{"formula": "YGeTe3", "sg": "R-3", "xc": "HSE06", "calculated electronic band gap [eV]": 1.37}
{"formula": "K2TcCl6", "sg": "Fm-3m", "xc": "HSE06+D3", "calculated electronic band gap [eV]": 3.01}
{"formula": "Ba2TiO4", "sg": "Ama2", "xc": "HSE06", "calculated electronic band gap [eV]": 5.40}
{"formula": "Cd2SnGeAs4", "sg": "I-4", "xc": "HSE06", "calculated electronic band gap [eV]": 0.41}
{"formula": "Ta2Co2NiSi", "sg": "Ama2", "xc": "r²SCAN", "calculated electronic band gap [eV]": 0.00}
{"formula": "Rb2LiGaF6", "sg": "Fm-3m", "xc": "PBEsol", "calculated electronic band gap [eV]": 6.30}
{"formula": "Si3O4Br2Cl2", "sg": "I41", "xc": "DD-r2SCANH with spin-orbit coupling", "calculated electronic band gap [eV]": 9.19}
{"formula": "LiSnN", "sg": "P3m1", "xc": "HSE06", "calculated electronic band gap [eV]": 1.17}
{"formula": "double perovskite Sr2MgUO6", "xc": "HSE06", "calculated electronic band gap [eV]": 4.04}
{"formula": "Y3SiTe6", "sg": "P-1", "xc": "HSE06", "calculated electronic band gap [eV]": 1.06}
{"formula": "RaSrI3", "sg": "Cmc21", "xc": "HSE06", "calculated electronic band gap [eV]": 0.78}
{"formula": "Ba2BiScO6", "sg": "Fm-3m", "xc": "r2SCANh", "calculated electronic band gap [eV]": 3.37}
{"formula": "LiRhSe2", "sg": "Pnnm", "xc": "r2SCAN+rVV10", "calculated electronic band gap [eV]": 0.00}
{"formula": "KAlSe2", "sg": "C2/c", "xc": "r2SCANh", "calculated electronic band gap [eV]": 3.74}
{"formula": "GaSe", "sg": "Pnnm", "xc": "PBE", "calculated electronic band gap [eV]": 0.94, "expt.": "GaSe (layered): band gap = 2.05 eV"}
{"formula": "Cs2CaHgBr6", "sg": "Fm-3m", "xc": "HSE06", "calculated electronic band gap [eV]": 2.98}
{"formula": "CaAu6Bi2", "sg": "P3m1", "xc": "r²SCAN", "calculated electronic band gap [eV]": 0.00}
{"formula": "Na3VO4", "sg": "P63mc", "xc": "HSE06", "calculated electronic band gap [eV]": 5.70}
{"formula": "WI3", "sg": "P63/mcm", "xc": "r2SCAN+U+rVV10", "calculated electronic band gap [eV]": 2.71}
{"formula": "BaCuScSe3", "sg": "Cmcm", "xc": "HSE06", "calculated electronic band gap [eV]": 1.43}
{"formula": "Sc3SnB", "sg": "Pm-3m", "xc": "PBE", "calculated electronic band gap [eV]": 0.00}
{"formula": "GeI4", "sg": "I-43m", "xc": "rev-vdW-DF2", "calculated electronic band gap [eV]": 0.97}
{"formula": "β-MnO2", "xc": "r2SCANh", "calculated electronic band gap [eV]": 1.95, "expt.": "band gap = 0.26 eV (powder)"}
{"formula": "Lu2Sn2O7", "sg": "Fd-3m", "xc": "HSE06", "calculated electronic band gap [eV]": 4.46}